Simulation summary

1. Ti2Cu3 (P4/nmm): PBEsol energy of formation -0.13 eV/atom; vs measured: formation enthalpy = -46.8 kJ/mol (calorimetry)
2. ZrCuGeP (P4/nmm): PBEsol energy of formation -0.78 eV/atom
3. AgCuCdSnSe2S2 (C2), 1/1 superlattice: r2SCAN energy of formation -0.45 eV/atom
4. tantalum arsenide (I4_1md): r2SCAN energy of formation -0.63 eV/atom
5. AgLaPd2Al2 (P-3m1): N12 energy of formation -0.65 eV/atom
6. NbSeSH (R3m), 1/1 superlattice: HSE06+D3(BJ) energy of formation -0.99 eV/atom
7. SrPtSn2Ge (I4mm): PET-OMAD-S (machine-learned potential) energy of formation -0.66 eV/atom
8. Ru3Co2Cu (P3m1): r2SCAN (remark: doubtful: it includes the strain energy of another functional's geometry) energy of formation 0.14 eV/atom
9. CdZn2BiSb (P3m1), 1/1 superlattice: SevenNet-0 (machine-learned potential) energy of formation 0.04 eV/atom
10. PdZnO2 (R-3m): RPA@r²SCAN energy of formation -0.79 eV/atom
11. Ir3NiAu (P2/c), 2/2 superlattice: r2SCAN energy of formation 0.17 eV/atom
12. Cu2CdGeSe2S2 (P-42m), 2/2 superlattice: r2SCAN energy of formation -0.47 eV/atom
13. Ir2GaGe (Pmc2_1), 1/1 superlattice: MS-B86bl (remark: doubtful: it includes the strain energy of another functional's geometry) energy of formation -0.31 eV/atom
14. cubic perovskite potassium niobium oxide: SevenNet-0 (machine-learned potential) energy of formation -2.47 eV/atom; vs measured: KNbO3 (orthorhombic perovskite, Amm2): formation enthalpy = -1336 kJ/mol, or -2.769 eV/atom (powder, 298 K, oxide melt solution calorimetry with thermochemical cycle)
15. SrMgSb (I4/mmm): PBEsol+D3 (remark: doubtful: it includes the strain energy of another functional's geometry) energy of formation -0.84 eV/atom
16. ordered Ta0.5Nb0.5N (Pmma), 3/3 superlattice: PET-OMat-S (machine-learned potential) energy of formation -1.09 eV/atom
17. Cr4Fe2AlGa (Pmmn), 2/2 superlattice: PBEsol energy of formation -0.11 eV/atom
18. Cd2SiGeN4 (I-4), 1/1 superlattice: PBEsol+D3(BJ) (remark: doubtful: it includes the strain energy of another functional's geometry) energy of formation -0.41 eV/atom
19. Li2TaNbFe2Sn2 (Pmn2_1), 2/2 superlattice: PBEsol energy of formation -0.25 eV/atom
20. Na2SrSe2 (P-3m1): SOGGA energy of formation -1.37 eV/atom
21. ordered SrGe0.25Si0.75 (Pmm2): SCAN+rVV10 (remark: doubtful: it includes the strain energy of another functional's geometry) energy of formation -0.57 eV/atom
22. AuCu2 (Cmcm): LDA (remark: doubtful: it includes the strain energy of another functional's geometry) energy of formation -0.03 eV/atom
23. CsCl-type TaW: r2SCAN energy of formation -0.09 eV/atom
24. TaRuCoAl (F-43m): optB88-vdW (remark: doubtful: it includes the strain energy of another functional's geometry) energy of formation -0.53 eV/atom
25. Cr3Mo3Ge2 (R-3), 2 + 2 superlattice: r2SCAN energy of formation 0.01 eV/atom
26. Lu4Sb2BiAs (R-3m), 2/2 superlattice: SOGGA11 (remark: doubtful: it includes the strain energy of another functional's geometry) energy of formation -1.31 eV/atom
27. L21 TiCo2Si: vdW-DF-cx (remark: doubtful: it includes the strain energy of another functional's geometry) energy of formation -0.72 eV/atom; vs measured: formation enthalpy = -245.6 kJ/mol (powder, 298 K, high-temperature direct synthesis calorimetry)
28. NbSe (P-6m2): LDA energy of formation -0.71 eV/atom
29. Y8ON (C2), 1/1 superlattice: r2SCAN energy of formation -0.90 eV/atom
30. AlGaS2Te (Pmm2), 2/2 superlattice: HSE06 energy of formation -0.84 eV/atom
31. CrB-type VB (Cmcm): RPA@r²SCAN energy of formation -0.84 eV/atom; vs measured: formation enthalpy = -138.49 kJ/mol (298 K)
32. CaCuAuSn2 (P2/m), 1/1 superlattice: r2SCAN energy of formation -0.42 eV/atom